Calculated properties

Compound	Symmetry	System	Functional	Remark	Result	experiment
Sr2MnO4	I4/mmm	+1.6% biaxial strain in the (001) plane, other dimensions held	DFT (PBE)	doubtful	CBM effective mass 0.37 m0	-
YLiOTe	P3m1	-	PBE0@PBE	-	theoretical band gap 1.86 eV	-
tetragonal Cs2ZrF4Br2	P4/mmm	under uniaxial strain of +2% in the [001] direction	DFT (PBEsol)	-	volume per atom 25.8 Å^3/atom	-
tetragonal RuIr intermetallic	P4/mmm	at the lattice parameters of NbIr	DFT (PBEsol)	-	theoretical band gap 0.00 eV	-
B1 RbF	-	-	DFT (PBEsol)	without LO-TO splitting	maximum zone-center phonon frequency (no LO-TO splitting) 147 cm-1	highest zone-centre phonon 156 cm⁻¹ (far-infrared reflection)
monoclinic ordered InP0.25As0.5Sb0.25	Cm	-0.75% isotropic strain within the (001) plane	HSE03	doubtful: the step to a band edge, which was taken from another method's bands, may not hold here	theoretical band gap 0.00 eV	-
rutile NbO2	-	-	DFT (PBEsol)	-	volume per atom 11.7 Å^3/atom	NbO2 (I41/a): volume 11.69 Å³/atom (diffraction)
trigonal ordered Hf1.5Ti1.5C2	P3m1	under an applied pressure of 4 GPa	TPSS	-	mean density of states in a window of roughly ±0.2 eV centred on E_F 0.402 states/eV per atom	-
rhombohedral Zr3CN	R3c	-	PET-OMat-S (machine-learned potential)	-	softest optical mode frequency at q = 0 (negative if unstable) 146.3 cm-1	-
SiAs2	Pa-3	on the lattice of SiP2	DFT (PBEsol)	-	bulk modulus K 191 GPa	-
tetragonal TaWCo6 intermetallic	P4/mmm	under uniaxial strain of -3.6% in the [110] direction	LAK	doubtful	total magnetic moment per atom 0.35 μB per atom	-
GeBiSbTe4	-	two-dimensional crystal, uniaxially strained by +3% along a shortest lattice vector	HSE06@PBE	doubtful	electron affinity 4.19 eV	-
cubic SrF2	Fm-3m	-	DFT (PBE)	-	density 4.170 g/cm3; average nearest-neighbor distance 2.533 Å; cell parameter a 5.849 Å; average distance from the Sr site to its 8 nearest neighbors 2.533 Å	density 4.24 g/cm³ (fluorite), a = 5.8 Å (fluorite type)
Hg2SSe	P-4m2	-	HSE03	-	theoretical band gap 0.00 eV	-
rhombohedral zirconium titanium vanadium nitride (Zr2Ti2VN5)	R3m	-	revTPSS	-	mean density of states in a window of roughly ±0.2 eV centred on E_F 0.466 states/eV per atom	-
tetragonal ordered Zr0.5Ti0.5Ge0.5Si0.5S4	I-4m2	under an applied pressure of 10 GPa	PW91	-	theoretical band gap 0.00 eV	-
trigonal Ge3Br2I4	P-3m1	+1% isotropic strain within the (0001) plane	LDA+SOC	-	theoretical band gap 1.01 eV	-
orthorhombic tantalum zirconium titanium silicide (TaZrTi2Si8)	Amm2	-	PET-MAD-S 1.6 (machine-learned potential)	-	heat of formation -0.52 eV per atom	-
monoclinic Ti3SiO8	C2/m	at the lattice parameters of Sn3SiO8	HSE06 hybrid DFT	-	theoretical direct band gap 2.737 eV	-
monoclinic Ga2Al2SiO8	C2/m	+0.8% isotropic strain within the (001) plane	PET-MAD-S 1.6 (machine-learned potential)	-	volume per atom 10.0 Å^3/atom	-
tetragonal ordered InP0.125As0.875	I-42m	-	MACE-MPA-0 (machine-learned potential)	-	volume per atom 29.3 Å^3/atom	-
orthorhombic barium titanium zirconium oxide (Ba3Ti2ZrO9)	Cmmm	-1.6% isotropic strain within the (001) plane	PET-OMat-S+D3(BJ) (machine-learned potential)	-	volume per atom 13.3 Å^3/atom	-
orthorhombic Ca3La3Sn2 intermetallic	Pmmm	-4.5% isotropic strain within the (001) plane	PET-MAD-S 1.6 (machine-learned potential)	-	volume per atom 30.1 Å^3/atom	-
orthorhombic magnesium copper tin hydride (MgCuSn2H6)	Amm2	-	SCAN	doubtful: it includes the strain energy of another functional's geometry	heat of formation 0.27 eV per atom	-